First-principles data

monoclinic Ba2NpSnS6 (P21/c) by hybrid DFT (HSE06) => calculated smallest direct band-gap energy Eg,dir 1.96 eV
monoclinic CaAuO2 (C2/m) by hybrid DFT (HSE06) => calculated smallest direct band-gap energy Eg,dir 2.45 eV, calculated band-gap energy (incl. SOC) 2.23 eV, calculated direct band gap with SOC 2.37 eV
triclinic C26H28Cl2CuN4Se4 (P-1) by hybrid DFT (HSE06) => calculated smallest direct band-gap energy Eg,dir 2.83 eV
Cu3TeS3Cl (R3m) by hybrid DFT (HSE06) => calculated smallest direct band-gap energy Eg,dir 1.96 eV, calculated band-gap energy (incl. SOC) 1.74 eV, calculated direct band gap with SOC 1.77 eV
Tl2Pu2TiS6 (C2/m) by hybrid DFT (HSE06) => calculated smallest direct band-gap energy Eg,dir 1.47 eV
triclinic C13H16N2O3 (P-1) by hybrid DFT (HSE06) => calculated smallest direct band-gap energy Eg,dir 4.10 eV, calculated band-gap energy (incl. SOC) 4.06 eV
triclinic Cs2RuP4O13 (P-1) by DFT (r2SCAN) => calculated smallest direct band-gap energy Eg,dir 0.90 eV
Eu2SAt2 (R-3m) by hybrid DFT (HSE06) => calculated smallest direct band-gap energy Eg,dir 1.75 eV
K2ThGeTe4 (P2/m) by hybrid DFT (HSE06) => calculated smallest direct band-gap energy Eg,dir 1.92 eV, calculated band-gap energy (incl. SOC) 1.64 eV, calculated direct band gap with SOC 1.80 eV
monoclinic Rb3YU2Se6 (C2/m) by hybrid DFT (HSE06) => calculated smallest direct band-gap energy Eg,dir 1.26 eV
Ca2Ge7O16 (P-4b2) by hybrid DFT (HSE06) => calculated smallest direct band-gap energy Eg,dir 5.08 eV, calculated band-gap energy (incl. SOC) 5.06 eV [expt.: optical gap = 5.5 eV (powder, diffuse reflectance)]
orthorhombic Ba2BiAlS5 (Cmc21) by hybrid DFT (HSE06) => calculated smallest direct band-gap energy Eg,dir 2.97 eV, calculated band-gap energy (incl. SOC) 2.28 eV, calculated direct band gap with SOC 2.47 eV
Ba2YO3F (P4/nmm) by GW (G₀W₀@r²SCAN) => calculated smallest direct band-gap energy Eg,dir 5.63 eV, QP renormalization factor Z_VBM 0.77, Z factor at the conduction band edge 0.85, calculated band-gap energy (incl. SOC) 5.59 eV, calculated direct band gap with SOC 5.59 eV
monoclinic Tb2CrN4 (P21/m) by DFT (r2SCAN) (remark: 4f levels left out) => calculated smallest direct band-gap energy Eg,dir 1.56 eV
tetragonal CsBa2Ta3O10 (P4/mmm) by hybrid DFT (HSE06) => calculated smallest direct band-gap energy Eg,dir 3.81 eV, calculated band-gap energy (incl. SOC) 3.40 eV, calculated direct band gap with SOC 3.72 eV
AgO (I41/a) by hybrid DFT (HSE06) => calculated smallest direct band-gap energy Eg,dir 1.13 eV, calculated band-gap energy (incl. SOC) 0.93 eV [expt.: AgO (P21/c): band gap = 1.1 eV (upper end of a quoted experimental range)]
trigonal CsTlAsH (P3m1) by hybrid DFT (HSE06) => calculated smallest direct band-gap energy Eg,dir 1.68 eV, calculated band-gap energy (incl. SOC) 1.19 eV, calculated direct band gap with SOC 1.47 eV
monoclinic In3AsTeSe2 (Cm) by hybrid DFT (HSE06) => calculated smallest direct band-gap energy Eg,dir 1.15 eV, calculated band-gap energy (incl. SOC) 1.08 eV, calculated direct band gap with SOC 1.08 eV
Ca2LaPaS6 (R3) by hybrid DFT (HSE06) => calculated smallest direct band-gap energy Eg,dir 3.39 eV, calculated band-gap energy (incl. SOC) 3.16 eV, calculated direct band gap with SOC 3.19 eV
tetragonal LiIn3As2Se2 (P-4m2) by r²SCAN+rVV10 => calculated smallest direct band-gap energy Eg,dir 0.79 eV
triclinic CrVO3 (P1) by r²SCAN+U => calculated smallest direct band-gap energy Eg,dir 0.74 eV
triclinic Na4MoO5 (P-1) by hybrid DFT (HSE06) => calculated smallest direct band-gap energy Eg,dir 4.41 eV, calculated band-gap energy (incl. SOC) 4.38 eV
12R-Cs2NaCrF6 by hybrid DFT (HSE06) => calculated smallest direct band-gap energy Eg,dir 5.88 eV
rhombohedral PtS2 (R-3m) by hybrid DFT (HSE06) => calculated smallest direct band-gap energy Eg,dir 2.01 eV, calculated band-gap energy (incl. SOC) 1.81 eV, calculated direct band gap with SOC 2.06 eV [expt.: PtS2 (P-3m1): band gap = 0.95 eV]